Simulation summary

Compound & Space group & Case & Theory & Remark & Result & experiment \\
\hline
monoclinic Cd$_2$Si$_2$AsP$_3$ & #5 & - & HSE06 with spin-orbit coupling where it matters, averaged at 300 K, over all directions & - & mean hole mass in HSE06 0.38 mₑ & - \\
orthorhombic TiCaO$_3$ & #62 & - & HSE06 & - & calculated band gap 3.94 eV & band gap 3.5 eV (orthorhombic perovskite) \\
rhombohedral Th$_3$AsN$_3$ & #160 & - & HSE06 & - & calculated least direct gap 1.62 eV; calculated band gap with spin-orbit coupling 1.42 eV & - \\
orthorhombic Al$_2$Sr$_3$Si$_2$(001) surface & #71 & - & r2SCAN & - & work function 1.79 eV & - \\
orthorhombic Rb$_3$Sb$_2$Cl$_9$ & #62 & - & HSE06 & - & calculated band gap 3.00 eV & - \\
K9Y3Si12O32F2 & P-1 & - & r2SCAN & - & energy of formation -3.04 eV/atom & - \\
tetragonal MgTb$_2$Ge$_2$(100) surface & #127 & - & r2SCAN & - & surface energy 1.28 J/m2 & - \\
monoclinic ZrLu$_2$O$_5$ & #15 & - & HSE06 & - & calculated least direct gap 5.97 eV & - \\
hexagonal PtRu$_3$(0001) surface & #187 & - & r2SCAN & - & adsorption energy of H2O by r2SCAN -0.58 eV; adsorption energy of NH3 by r2SCAN -1.07 eV; adsorption energy of H2O less that of NH3 by r2SCAN 0.493 eV & - \\
triclinic V$_5$Mg$_8$O$_{16}$(112) surface & #1 & - & r2SCAN+U & with the H2O split & adsorption energy of H2O on a metal or metalloid ion -0.95 eV; adsorption energy of CO on a metal or metalloid ion less that of H2O 0.20 eV & - \\
hexagonal Al$_3$LuC$_3$(10$\bar{1}$0) surface & #194 & - & the study of adsorption in HSE06 (starting from r2SCAN's structures) & at this coverage & adsorption energy of H by HSE06 -0.38 eV & - \\
tetragonal In$_2$CdGeAs$_4$ & #121 & - & HSE06 & - & calculated least direct gap 0.47 eV & - \\
CaCo2Si3 & Cmcm & - & r2SCAN & - & density 4.72 g/cm³; energy above competing phases 9 meV/atom; cohesive energy 4.77 eV/atom; states at Fermi level 0.31 per eV per atom & - \\
orthorhombic RuSrO$_3$(001) surface & #62 & - & r2SCAN & - & work function 4.33 eV & RuSrO3 (Pnma): work function 5.3 eV (approximate value) \\
InGeSe & R-3m & (0001) surface & r2SCAN+rVV10 & - & ionization energy 5.73 eV & - \\
tetragonal CuHfSi & #139 & - & r2SCAN & - & root-mean-square Fermi velocity 6.31 10⁵ m/s; plasma frequency along a 4.52 eV; plasma frequency along b 4.52 eV; plasma frequency along c 4.18 eV & - \\